Computed values

[PBEsol] Ca2Pd2Ag [Immm] (remark: without LO-TO splitting): highest-frequency Γ mode without LO–TO splitting = 221 cm⁻¹
[r²SCAN] Mo2Ti [I4/mmm], lattice fixed to that of WMo2 (remark: without LO-TO splitting): highest-frequency Γ mode without LO–TO splitting = 273 cm⁻¹
[PBEsol] wurtzite ZnS [P63mc] (remark: without LO-TO splitting): highest-frequency Γ mode without LO–TO splitting = 337 cm⁻¹ [experiment: ZnS (F-43m): highest zone-centre phonon = 276.9 cm⁻¹ (inelastic neutron scattering at room temperature)]
[LDA] Al2RuLi [Fm-3m] (remark: without LO-TO splitting): highest-frequency Γ mode without LO–TO splitting = 457 cm⁻¹